Calculations on tetragonal La5Cu4P4O4Cl2 (I4/mmm) with PBEsol, at 300 K with vibrations yield a PBEsol volume at room temperature including vibrational effects of 17.38 A^3/atom. Calculations on hexagonal Zr5Bi3Sb (P6_3/mcm) with PBEsol, at 300 K with vibrations yield a PBEsol volume at room temperature including vibrational effects of 22.92 A^3/atom. With PBEsol, at 300 K with vibrations, we obtain for Sc2AlSi2 (P4/mbm) a PBEsol volume at room temperature including vibrational effects of 17.19 A^3/atom. When Na2Ba (P63/mmc) is measured, the volume is 47.33 Å³/atom (diffraction). With PBEsol, at 300 K with vibrations, we obtain for C14 Laves phase Na2Ba (P63/mmc) a PBEsol volume at room temperature including vibrational effects of 45.31 A^3/atom. With PBEsol, at 300 K with vibrations, we obtain for tetragonal Sc2Pd6H (P4/mmm) a PBEsol volume at room temperature including vibrational effects of 14.09 A^3/atom. With PBEsol, at 300 K with vibrations, we obtain for hexagonal YbAg5 (P6_3mc) a PBEsol volume at room temperature including vibrational effects of 19.30 A^3/atom. Calculations on tetragonal ZnGaAl2Sb4 (I-42m) with PBEsol, at 300 K with vibrations yield a PBEsol volume at room temperature including vibrational effects of 28.66 A^3/atom. With PBEsol, at 300 K with vibrations, we obtain for SrOsRhP2 (P3221) a PBEsol volume at room temperature including vibrational effects of 18.18 A^3/atom. With PBEsol, at 300 K with vibrations, we obtain for tetragonal CuSi2P2 (I4_1/amd) a PBEsol volume at room temperature including vibrational effects of 18.03 A^3/atom. Calculations on LuMn2B6 (Immm) with PBEsol, at 300 K with vibrations yield a PBEsol volume at room temperature including vibrational effects of 8.69 A^3/atom. Calculations on Hf3Mo2Ga3H (P63/mcm) with PBEsol, at 300 K with vibrations yield a PBEsol volume at room temperature including vibrational effects of 15.41 A^3/atom. Calculations on HoPd4Ge3 (P4/mmm) with PBEsol, at 300 K with vibrations yield a PBEsol volume at room temperature including vibrational effects of 17.27 A^3/atom. With PBEsol, at 300 K with vibrations, we obtain for cubic PaTaTc2 (Fm-3m) a PBEsol volume at room temperature including vibrational effects of 17.59 A^3/atom. Measurements on SrAg2Si2 (I4/mmm) find a volume of 20.11 Å³/atom (diffraction). Calculations on tetragonal SrAg2Si2 (I4/mmm) with PBEsol, at 300 K with vibrations yield a PBEsol volume at room temperature including vibrational effects of 19.84 A^3/atom. Calculations on Zr5Ir3N (P63/mcm) with PBEsol, at 300 K with vibrations yield a PBEsol volume at room temperature including vibrational effects of 16.87 A^3/atom. With PBEsol, at 300 K with vibrations, we obtain for orthorhombic PrZn2 (Imma) a PBEsol volume at room temperature including vibrational effects of 20.99 A^3/atom.